compound, symmetry, theory, remark, result, lab value
Mg3BN3, P4/mmm, DFT-LDA, -, polycrystalline shear modulus in the Voigt-Reuss-Hill approximation 53.97 GPa; Hill-averaged Young's modulus 142.2 GPa; elastic constant C11 301.1 GPa; elastic constant C12 28.42 GPa; elastic constant C13 55.13 GPa, -
monoclinic Gd2Si2O7, C2/m, r2SCAN meta-GGA, -, "polycrystalline shear modulus in the Voigt-Reuss-Hill approximation 54.92 GPa; Hill-averaged Young's modulus 145.9 GPa; maximum local spin moment 6.921 μB; Hill-averaged Poisson ratio 0.328; longitudinal sound speed in the polycrystalline material 6.296 km/s; speed of sound (shear waves, polycrystal) 3.184 km/s", -
tetragonal CuMoNb, P4/nmm, PET-OMat-S (machine-learned potential), -, polycrystalline shear modulus in the Voigt-Reuss-Hill approximation 54.48 GPa; Hill-averaged Young's modulus 149.0 GPa; elastic constant C11 253.2 GPa; elastic constant C12 150.2 GPa; elastic constant C13 152.0 GPa; elastic constant C33 271.7 GPa, -
HfZrInGa, P4mm, SevenNet-l3i5 (machine-learned potential), doubtful: it relaxed to a cell whose proportions differ from the given one's by over 8%, polycrystalline shear modulus in the Voigt-Reuss-Hill approximation 20.64 GPa; Hill-averaged Young's modulus 57.67 GPa; elastic constant C11 113.7 GPa; elastic constant C12 88.87 GPa; elastic constant C13 83.77 GPa; elastic constant C33 105.7 GPa, -
Rb2AuCuS2, C2/m, PET-OMAD-S (machine-learned potential), -, "polycrystalline shear modulus in the Voigt-Reuss-Hill approximation 7.44 GPa; Hill-averaged Young's modulus 19.49 GPa; Hill-averaged Poisson ratio 0.310; longitudinal sound speed in the polycrystalline material 2.473 km/s; speed of sound (shear waves, polycrystal) 1.298 km/s; Debye temperature from elastic wave velocities 137.5 K", -
rhombohedral TlYK2I6, R3, PET-OMAD-S (machine-learned potential), -, polycrystalline shear modulus in the Voigt-Reuss-Hill approximation 3.54 GPa; Hill-averaged Young's modulus 9.63 GPa; elastic constant C11 19.11 GPa; elastic constant C12 11.50 GPa; elastic constant C13 9.72 GPa; elastic constant C33 10.67 GPa, -
orthorhombic Sc4CSe3, Cmmm, MACE-MPA-0 (machine-learned potential), -, "polycrystalline shear modulus in the Voigt-Reuss-Hill approximation 64.64 GPa; Hill-averaged Young's modulus 158.4 GPa; Hill-averaged Poisson ratio 0.226; longitudinal sound speed in the polycrystalline material 6.122 km/s; speed of sound (shear waves, polycrystal) 3.644 km/s; Debye temperature from elastic wave velocities 455.9 K", -
tetragonal InAgAuPd, I-4m2, SevenNet-0 (machine-learned potential), -, polycrystalline shear modulus in the Voigt-Reuss-Hill approximation 15.07 GPa; Hill-averaged Young's modulus 43.27 GPa; elastic constant C11 126.1 GPa; elastic constant C12 95.92 GPa; elastic constant C13 109.9 GPa; elastic constant C33 136.6 GPa, -
cubic RhAsSe, P213, PET-OMAD-S (machine-learned potential), -, polycrystalline shear modulus in the Voigt-Reuss-Hill approximation 76.59 GPa; Hill-averaged Young's modulus 193.3 GPa; elastic constant C11 267.7 GPa; elastic constant C12 68.87 GPa; elastic constant C44 64.27 GPa; Hill-averaged Poisson ratio 0.262, -
monoclinic Ni2Co2Mn, C2/m, r2SCAN meta-GGA, doubtful, "polycrystalline shear modulus in the Voigt-Reuss-Hill approximation 68.15 GPa; Hill-averaged Young's modulus 181.4 GPa; highest Γ-point phonon frequency of the simulation cell 276.6 1/cm; Hill-averaged Poisson ratio 0.331; longitudinal sound speed in the polycrystalline material 5.613 km/s; speed of sound (shear waves, polycrystal) 2.821 km/s", -
monoclinic Sn4PbTe5, C2/m, GGA-PBEsol, -, "polycrystalline shear modulus in the Voigt-Reuss-Hill approximation 29.36 GPa; Hill-averaged Young's modulus 72.75 GPa; Hill-averaged Poisson ratio 0.239; longitudinal sound speed in the polycrystalline material 3.510 km/s; speed of sound (shear waves, polycrystal) 2.055 km/s; Debye temperature from elastic wave velocities 214.7 K", -
Mg2NiO3, Immm, rigid-ion Morse (force field), -, "polycrystalline shear modulus in the Voigt-Reuss-Hill approximation 105.6 GPa; Hill-averaged Young's modulus 264.0 GPa; Hill-averaged Poisson ratio 0.250; longitudinal sound speed in the polycrystalline material 8.331 km/s; speed of sound (shear waves, polycrystal) 4.808 km/s; Debye temperature from elastic wave velocities 752.7 K", -
LaPdMnGe2, I-4m2, SevenNet-0 (machine-learned potential), -, polycrystalline shear modulus in the Voigt-Reuss-Hill approximation 25.14 GPa; Hill-averaged Young's modulus 68.21 GPa; elastic constant C11 108.8 GPa; elastic constant C12 58.94 GPa; elastic constant C13 67.50 GPa; elastic constant C33 108.9 GPa, -
rhombohedral W2Hf3, R-3m, PET-OMAD-S (machine-learned potential), -, polycrystalline shear modulus in the Voigt-Reuss-Hill approximation 48.26 GPa; Hill-averaged Young's modulus 129.8 GPa; elastic constant C11 213.7 GPa; elastic constant C12 128.0 GPa; elastic constant C13 85.98 GPa; elastic constant C33 231.1 GPa, -
orthorhombic SnNb5, Cmmm, PET-OMAD-S (machine-learned potential), -, "polycrystalline shear modulus in the Voigt-Reuss-Hill approximation 53.14 GPa; Hill-averaged Young's modulus 142.8 GPa; Hill-averaged Poisson ratio 0.344; longitudinal sound speed in the polycrystalline material 4.996 km/s; speed of sound (shear waves, polycrystal) 2.436 km/s; Debye temperature from elastic wave velocities 310.7 K", -
fergusonite TaYO4, C2/c, r2SCAN meta-GGA, -, "polycrystalline shear modulus in the Voigt-Reuss-Hill approximation 77.74 GPa; Hill-averaged Young's modulus 201.4 GPa; Hill-averaged Poisson ratio 0.295; longitudinal sound speed in the polycrystalline material 5.970 km/s; speed of sound (shear waves, polycrystal) 3.217 km/s; Debye temperature from elastic wave velocities 463.2 K", "TaYO4 (P2/c): Young's modulus 182 GPa (film, nanoindentation)"
tetragonal GaCu2BS4, I-4, PET-OMAD-S (machine-learned potential), -, polycrystalline shear modulus in the Voigt-Reuss-Hill approximation 45.65 GPa; Hill-averaged Young's modulus 118.8 GPa; highest Γ-point phonon frequency of the simulation cell 609.6 1/cm; enthalpy of mixing ΔH_mix from the I-42d end members CuBS2 and CuGaS2 8.975 meV atom⁻¹; Hill-averaged Poisson ratio 0.301; longitudinal sound speed in the polycrystalline material 6.052 km/s, -
tetragonal GaInAg2Se4, I-42m, GGA-PBEsol, -, polycrystalline shear modulus in the Voigt-Reuss-Hill approximation 16.12 GPa; Hill-averaged Young's modulus 44.20 GPa; elastic constant C11 68.05 GPa; elastic constant C12 50.54 GPa; elastic constant C13 50.92 GPa; elastic constant C33 75.03 GPa, -
cubic CuSnGe, F-43m, PET-OMAD-S (machine-learned potential), -, polycrystalline shear modulus in the Voigt-Reuss-Hill approximation 9.61 GPa; Hill-averaged Young's modulus 27.67 GPa; elastic constant C11 112.4 GPa; elastic constant C12 58.60 GPa; elastic constant C44 4.00 GPa; Hill-averaged Poisson ratio 0.440, -
Mg2PbSnTe4, P2/m, GGA-PBEsol, -, "polycrystalline shear modulus in the Voigt-Reuss-Hill approximation 24.56 GPa; Hill-averaged Young's modulus 62.88 GPa; Hill-averaged Poisson ratio 0.280; longitudinal sound speed in the polycrystalline material 3.573 km/s; speed of sound (shear waves, polycrystal) 1.974 km/s; Debye temperature from elastic wave velocities 212.8 K", -
delafossite AlAgO2, R-3m, PET-OMAD-S (machine-learned potential), -, polycrystalline shear modulus in the Voigt-Reuss-Hill approximation 63.15 GPa; Hill-averaged Young's modulus 168.0 GPa; Hill-averaged Poisson ratio 0.330, -
monoclinic GaCuTeS, Cc, PET-MAD-S 1.6 (machine-learned potential), -, polycrystalline shear modulus in the Voigt-Reuss-Hill approximation 29.48 GPa; Hill-averaged Young's modulus 76.63 GPa; highest Γ-point phonon frequency of the simulation cell 311.6 1/cm; enthalpy of mixing ΔH_mix from the I-42d end members CuGaS2 and CuGaTe2 37.13 meV atom⁻¹; Hill-averaged Poisson ratio 0.299; longitudinal sound speed in the polycrystalline material 4.381 km/s, -
tetragonal CuNaC2, P4/mmm, MACE-MPA-0 (machine-learned potential), -, polycrystalline shear modulus in the Voigt-Reuss-Hill approximation 22.20 GPa; Hill-averaged Young's modulus 56.55 GPa; elastic constant C11 42.28 GPa; elastic constant C12 7.39 GPa; elastic constant C13 8.32 GPa; elastic constant C33 398.5 GPa, -
monoclinic ordered Sn0.25Si0.75, P2/m, r2SCAN meta-GGA, -, polycrystalline shear modulus in the Voigt-Reuss-Hill approximation 51.68 GPa; Hill-averaged Young's modulus 126.5 GPa; Hill-averaged Poisson ratio 0.224; Vickers hardness HV from an empirical formula 7.803 GPa; longitudinal sound speed in the polycrystalline material 6.359 km/s, -